DFT results

- cubic Cs2TeCl6 (Fm-3m, #225): DFT (LDA) mean atomic volume 28 Å³/atom; vs measured: volume 31.65 Å³/atom (diffraction)
- δ-Ni2Al3 (P-3m1), (0001) surface, 9.8 Å film: MACE-MPA-0 (machine-learned potential) E_surf 1.7 J m⁻²